First-principles data

Within WC, trigonal Cu2Se [P-3m1, trigonal] is found to have a mean atomic volume of 15.3 A^3/atom. Measurements on Cu2Se (F-43m) find a volume of 16.60 Å³/atom (diffraction).

Within r²SCAN, tetragonal AgAuPd6 [P4/mmm, tetragonal] (on the lattice of Pd6AuCu) is found to have a Hill shear modulus of 61.16 GPa, a VRH Young's modulus of 167.5 GPa, a C11 of 260.5 GPa, a C12 of 188.2 GPa, a C13 of 192.1 GPa and a C33 of 259.5 GPa.

cubic Pt6Ti2B [Fm-3m, cubic] was studied in r²SCAN, where its formation energy equals -0.64 eV per atom.

Within r²SCAN, cubic AlCr4Mn [F-43m, cubic] is found to have a mean atomic volume of 12.4 A^3/atom.

MgNi2O3 [C2/c] was studied in optPBE-vdW (remark: not the ground state), where its calculated band-gap energy equals 0.00 eV.

Within DFT-LDA, MgSi2O5 [Cmcm] is found to have an electron band mass of 0.53 mₑ.

Within GGA-PBEsol, monoclinic CuAgNi6 [C2/m, monoclinic] is found to have a formation energy of 0.13 eV per atom.

rhombohedral BiSnCo [R-3m, rhombohedral] was studied in rVV10, where its bulk modulus B0 equals 61 GPa.

Within AM05, hexagonal BaHSeBr [P63mc, hexagonal] (remark: doubtful) is found to have an electron band mass of 0.72 mₑ.

LaCuO3 [Pm-3m] was studied in vdW-DF-cx, where its mean atomic volume equals 11.3 A^3/atom. In experiments on LaCuO3 (P4/mmm), the volume is 11.59 Å³/atom (diffraction).

trigonal In2Au2Sb [P-3m1, trigonal] (-2% biaxial strain in the (0001) plane) was studied in DFT-LDA (remark: doubtful), where its mean density of states in a window of roughly ±0.2 eV centred on EF equals 0.373 states/eV per atom.

cubic Cu5Lu [F-43m, cubic] (on the lattice of UCu5) was studied in r2SCAN+SOC, where its mean density of states in a window of roughly ±0.2 eV centred on EF equals 0.541 states/eV per atom.

Within r2SCAN+SOC, orthorhombic TlV5 [Cmmm, orthorhombic] is found to have a mean atomic volume of 14.6 A^3/atom.

Within r2SCAN+D3(BJ), trigonal GaZnCuO3 [P3m1, trigonal] is found to have a mean atomic volume of 10.0 A^3/atom.

tetragonal Mo8Ta [I4/mmm, tetragonal] (at 4.5 GPa) was studied in r²SCAN, where its relative change in volume ΔV/V0 equals -1.631 %.

CuCNS [P63mc] (-3% uniaxial strain along [11-20]) was studied in DD-r2SCANH, where its calculated band-gap energy equals 4.00 eV. Measurements on unstrained CuCNS (P63mc) find a band gap of 3.6 eV.

Within r²SCAN, orthorhombic NbHf3O8 [Cmmm, orthorhombic] (-2% uniaxial strain along [001]) is found to have a mean atomic volume of 10.6 A^3/atom.

monoclinic In3AsS3 [Cm, monoclinic] was studied in sX-LDA, where its calculated Eg^dir equals 0.848 eV and its median energy of optical transitions equals 5.106 eV.

Within HSE, monoclinic VW2Se6 [C2/m, monoclinic] is found to have a magnetic moment per atom of 0.13 Bohr magnetons per atom.

tetragonal Ga6PtSr [P4/mmm, tetragonal] was studied in MS-PBEl, where its mean density of states in a window of roughly ±0.2 eV centred on EF equals 0.311 states/eV per atom.

Sc2Pd4ZnIn [R-3m] was studied in PET-OMAD-S (machine-learned potential), where its lowest zone-center optical phonon frequency (negative if imaginary) equals 61.43 cm⁻¹.

Within MACE-MPA-0 (machine-learned potential), TaRuCoAl [Pmmm] is found to have a lowest zone-center optical phonon frequency (negative if imaginary) of 118.7 cm⁻¹.

Within r²SCAN, Zr2Mo3WO16 [P1] (+1% biaxial strain in the (001) plane) (remark: doubtful) is found to have a direction-averaged hole mass mh (harmonic mean) of 2.162 mₑ.

Within PET-OMAD-S+D3(BJ) (machine-learned potential), tetragonal Sr2OTe [P4/nmm, tetragonal] (at 4 GPa) is found to have a mean atomic volume of 23.5 A^3/atom.